Simulation summary

## cubic platinum digermanide in Fm-3m
MACE-MPA-0 (machine-learned potential) results
bulk modulus: 119 GPa

## FeCo2Ga in Fm-3m
PET-OMat-S (machine-learned potential) results
remark: without LO-TO splitting
highest zone-center phonon: 252 cm⁻¹

## cubic AgNi$_{2}$Sb in Fm-3m, same cell size and shape as Ni$_{2}$CuSb
r2SCAN meta-GGA results
magnetic moment: 0.00 μB per atom

## rhombohedral AuLaSeTe in R-3m
DFT (PBEsol) results
lowest optical phonon at the zone centre (negative if imaginary): 27.36 cm⁻¹

## orthorhombic AlV$_{2}$ in Cmcm
HSE06 hybrid DFT results
lowest optical phonon at the zone centre (negative if imaginary): -127.3 cm⁻¹

## 2-MnP4 in P-1, -1% biaxial strain in the (010) plane
HSE06 hybrid DFT results
lattice constant a: 5.019 Å
lattice constant b: 5.790 Å
lattice constant c: 5.756 Å
density: 4.238 g/cm³
mean distance to the nearest neighbour: 2.182 Å
shortest distance from P to its first shell of neighbours: 2.156 Å
observed: MnP4 (P-1): a = 5.861, b = 5.104, c = 5.836 Å (diffraction, on the paper's own axes); unstrained MnP4 (triclinic 2-layer (2L), P-1): density 4.065 g/cm³ (298 K, X-ray density)

## orthorhombic IrN$_{2}$PdSr$_{2}$ in Pmmm
r²SCAN+rVV10 results
density of states within about 0.2 eV of the Fermi level: 0.344 states/eV per atom

## rhombohedral Mg$_{2}$S$_{5}$Zn$_{3}$ in R3m, +2.25% shear, axes [1-100] and [11-20]
HSE06 hybrid DFT results
mean distance to the nearest neighbour: 2.371 Å
shortest distance from Mg to its first shell of neighbours: 2.410 Å
longest distance from Mg to its first shell of neighbours: 2.455 Å

## In2Al2As3P in R3m
MS1 results
volume: 25.2 Å³ per atom

## SrCu2O2 in I41/amd, -1.6% uniaxial strain along [110]
DFT-LDA results
volume: 13.6 Å³ per atom

## orthorhombic Fe$_{2}$Gd$_{2}$Mn in Immm, pressure: 5 GPa
PBEsol+SOC results
density of states within about 0.2 eV of the Fermi level: 1.068 states/eV per atom
largest spin moment on one atom: 6.848 μB
largest orbital moment on one atom, in size: 0.020 μB

## cubic Hg$_{3}$MgTe$_{4}$ in P-43m
DFT (PBEsol) results
highest zone-centre vibration of the computed cell: 240.6 cm⁻¹

## trigonal In$_{2}$N$_{6}$Sc$_{3}$Y in P3m1, biaxial ε$_{∥}$ = +3%, (10-10) plane
HISS results
lowest optical phonon at the zone centre (negative if imaginary): 65.81 cm⁻¹

## orthorhombic CMgScSnTi in Pmmm
r2SCAN meta-GGA results
lowest optical phonon at the zone centre (negative if imaginary): 125.7 cm⁻¹

## orthorhombic BInSb$_{2}$ in C222
MS2 results
density of states within about 0.2 eV of the Fermi level: 0.471 states/eV per atom
mean Fermi velocity: 7.839 10⁵ m/s

## tetragonal MoNbTaW in P4mm
r2SCAN meta-GGA results
resistivity times mean free path, ρλ (in the basal plane): 7.080 10⁻¹⁶ Ω m²
resistivity times mean free path, ρλ (along c): 7.511 10⁻¹⁶ Ω m²

## triclinic Ge$_{3}$N$_{4}$O$_{2}$Si in P1
SevenNet-0 (machine-learned potential) results
shear modulus (Hill average): 59.98 GPa
Young's modulus (Hill average): 145.2 GPa
highest zone-centre vibration of the computed cell: 925.0 cm⁻¹
energy of mixing from Si2N2O and Ge2N2O in the Cmc21 structure: 2.006 meV/atom
Poisson's ratio (Hill average): 0.211
longitudinal speed of sound in a polycrystal: 6.361 km/s

## orthorhombic Al$_{3}$GaN$_{3}$P in Amm2, uniaxial [010] strain of -1.5%, laterally clamped
mBEEF results
energy relative to the unstrained cell: 2.518 meV/atom
uniaxial stress, positive in tension: -4.788 GPa

## tetragonal BaIKSe in P4/mmm
DFT-LDA results
remark: doubtful
electron effective mass: 0.41 electron masses

## orthorhombic As$_{2}$IrMnSr in F222
DFT (PBEsol) results
longitudinal speed of sound in a polycrystal: 3.909 km/s
transverse speed of sound in a polycrystal: 1.961 km/s
elastic Debye temperature: 244.7 K

## orthorhombic BaHf$_{2}$O$_{6}$Sr in Imm2
HSE06 hybrid DFT results
density: 7.965 g/cm³
mean distance to the nearest neighbour: 2.193 Å
lattice constant a: 5.854 Å
lattice constant b: 8.241 Å
lattice constant c: 5.860 Å
mean distance from the Hf site to its 6 nearest neighbours: 2.085 Å

## Mg2ScPd3 in P4/mmm
r2SCAN meta-GGA results
lattice constant a: 3.241 Å
lattice constant c: 9.423 Å
density: 6.926 g/cm³
mean distance to the nearest neighbour: 2.771 Å

## trigonal HfSSe in P-3m1
HSE06+D3(BJ) results
calculated smallest direct gap: 2.313 eV

## CaNiCuSi in P-6m2
r2SCAN meta-GGA results
formation energy: -0.45 eV per atom

## rhombohedral AsGa$_{2}$Sb in R3m, superlattice with 2/2 periodicity
PET-OMat-S (machine-learned potential) results
volume: 26.9 Å³ per atom

## Co3N in P6322
WC results
density of states within about 0.2 eV of the Fermi level: 1.231 states/eV per atom
spin polarisation near the Fermi level: -46.57 %
largest spin moment on one atom: 0.912 μB

## tetragonal Ag$_{2}$Al$_{2}$La in I4/mmm
DFT (PBEsol) results
volume: 20.9 Å³ per atom

## rhombohedral RbScTe$_{2}$ in R-3m
DFT (PBEsol) results
hole mass (harmonic mean over directions): 0.270 m_e
shear modulus (Hill average): 19.22 GPa
Young's modulus (Hill average): 48.19 GPa
elastic constant C11: 58.81 GPa
elastic constant C12: 17.07 GPa

## orthorhombic CdCu$_{4}$O$_{6}$Sr in Pmm2
DFT (PBEsol) results
remark: doubtful: the cell and its end members may not have kept one structure
energy of mixing from SrCu2O3 and CdCu2O3 in the Pmmn structure: 7.560 meV/atom

## SrCa3Cl4Br4 in Cm
HSE06 hybrid DFT results
calculated band gap: 6.19 eV

## hexagonal Ag$_{2}$Ni$_{3}$Y in P6/mmm
SevenNet-l3i5 (machine-learned potential) results
volume: 16.4 Å³ per atom

## cubic triiron tetraoxide, ε_[001] = -3%, uniaxial
DFT (PBEsol) results
magnetic moment: 0.86 μB per atom
observed: unstrained Fe3O4 (spinel, Fd-3m): saturation moment per atom 0.6 μB (from saturation magnetisation)